HSE predicts that Cs3Bi2Br9 (P-3m1, trigonal) has a computed minimum direct band gap of 3.14 eV. As measured, Cs3Bi2Br9 (P-3m1) has an optical gap of 2.84 eV (spectroscopic ellipsometry). HSE gives Ba2LuPaO6 (I4/m, tetragonal) a computed minimum direct band gap of 5.38 eV. r2SCANh predicts that RbCaAs (P4/nmm, tetragonal) has a computed minimum direct band gap of 2.48 eV, a mass per unit volume of 3.17 g/cm³ and a signed distance to the hull of all other phases (positive above) of -102 meV per atom. HSE predicts that Al3PS3 (Cm, monoclinic) has a computed minimum direct band gap of 2.40 eV. HSE gives BaMnF4 (Cmc21, orthorhombic) a computed minimum direct band gap of 5.26 eV. HSE gives Hg4SeS3 (Pm) a computed minimum direct band gap of 2.71 eV. r2SCAN+rVV10 gives Rb2TlScCl6 (Fm-3m, cubic) (ISPIN = 1) a computed minimum direct band gap of 3.52 eV. HSE06+D3 predicts that LuOCl (P4/nmm, tetragonal) (ISPIN = 1) has a computed minimum direct band gap of 6.66 eV and a mass per unit volume of 8.05 g/cm³. r2SCAN+D4 gives Cu3Si2Te2O13 (P2/m, monoclinic) a computed minimum direct band gap of 1.75 eV. HSE predicts that SrPb3S4 (Pm-3m, cubic) has a computed minimum direct band gap of 0.90 eV. HSE gives PbAu2S2 (C2/c) a computed minimum direct band gap of 1.74 eV. r2SCAN+U predicts that AgTiF6 (P-1, triclinic) has a computed minimum direct band gap of 0.97 eV. HSE gives K2AgRhF6 (R3) a computed minimum direct band gap of 4.57 eV. r2SCANh gives SrZn2P2 (P-3m1, trigonal) a computed minimum direct band gap of 1.81 eV, a mass per unit volume of 4.55 g/cm³ and a signed distance to the hull of all other phases (positive above) of -102 meV per atom. In experiments on it, the smallest direct gap is 1.89 eV (powder, diffuse reflectance). HSE gives ZnPS3 (I41, tetragonal) a computed minimum direct band gap of 4.03 eV. r2SCAN+U predicts that Co2SiO4 (I-42d, tetragonal) has a computed minimum direct band gap of 3.33 eV.